Computed values

Compound	Symmetry	System	Method	Average volume per atom [A^3/atom]	expt.
Mn4Fe3Co8Ge	Pm-3m	-	r²SCAN	11.5	-
Mg5In2Ga	I4/mcm	-	r²SCAN	21.9	-
downeyite (selenium dioxide)	-	-	HSE06+D3	14.4	volume = 14.75 Å³/atom (286 K, diffraction)
As$_{3}$Sn$_{4}$Te	R$\bar{3}$m	-	rev-vdW-DF2	25.9	-
Se$_{3}$TeZn$_{4}$	P$\bar{4}$3m	-	r2SCAN+rVV10	23.8	-
CsNiO$_{2}$	P1	-	r2SCAN+U	21.2	-
BiCaSe$_{3}$Y$_{3}$	Pm$\bar{3}$m	-	r2SCAN+rVV10	26.2	-
copper tungstate	P$\bar{1}$	-	r2SCAN+U	14.5	-
lithium monoboride	Pmma	-	GGA-PBEsol	14.2	-
Li$_{4}$MgN$_{20}$Zr$_{15}$	P4/m	-	r²SCAN	11.5	-
alpha-Ta5Si3	I4/mcm	-	r²SCAN	15.8	volume = 15.44 Å³/atom (diffraction)
BePd$_{2}$Si	P2$_{1}$	-	r²SCAN	12.6	-
AsCd$_{2}$P	P2$_{1}$/c	-	HSE	22.8	-
Ga$_{2}$SSe	P6$_{3}$mc	-	HSE06+D3	22.3	-
Cd$_{3}$MgTe$_{4}$	Amm2	-	HSEsol	33.9	-
Ga$_{12}$MgN$_{2}$	R$\bar{3}$m	spin-unpolarized	r²SCAN	19.0	-